DFT results

Within r2SCAN, SiO2 (silicon dioxide) [#20] (at 2 GPa) is found to have a volume of 13.7 Å³ per atom. In the lab, SiO2 (C2221) at ambient pressure shows a volume of 15.08 Å³/atom (diffraction).

Within vdW-DF-cx+SOC, RhFe2Mn [#139] is found to have a magnetic moment of 0.72 μB per atom.

Within HISS, AgPd4Y [#216] is found to have a lowest optical phonon at the zone centre (negative if imaginary) of 37.03 cm⁻¹.

ZnGaZr4C2 [#187] was studied in PET-OMAD-S (machine-learned potential), where its volume equals 16.5 Å³ per atom.

Pb4AgAu [#123] was studied in PBEsol, where its density equals 11.44 g/cm³, its mean distance to the nearest neighbour equals 2.985 Å, its lattice constant a equals 4.885 Å, its lattice constant c equals 6.894 Å and its mean distance from the Pb site to its 10 nearest neighbours equals 3.267 Å.

Within MS2, AuBa2P [#160] is found to have an electron effective mass of 0.42 electron masses.

Within PET-OMat-S (machine-learned potential), Cs4BeSb2 [R-3m] is found to have a lowest optical phonon at the zone centre (negative if imaginary) of 24.27 cm⁻¹.

Within LDA (VWN), ScSb2O4Cl [#123] is found to have an electron effective mass of 0.27 electron masses.

BiSbSe3 [#10] was studied in r2SCAN+D3(BJ)-ATM+SOC, where its formation energy equals -0.30 eV per atom.

Within PET-MAD-S 1.6 (machine-learned potential), AgKH2F4 [#97] is found to have an elastic constant C11 of 46.33 GPa, an elastic constant C12 of 64.02 GPa, an elastic constant C13 of 30.72 GPa, an elastic constant C33 of 65.25 GPa and an elastic constant C44 of 9.14 GPa.

Within HSE06, Fr2PdH6 [Fm-3m] (at 2 GPa) is found to have a calculated band gap of 4.25 eV.

TaSi5C6 [P3m1] was studied in GFN1-xTB (tight binding) (remark: doubtful: the cell is unstable against strain in DFT), where its bulk modulus equals 188 GPa.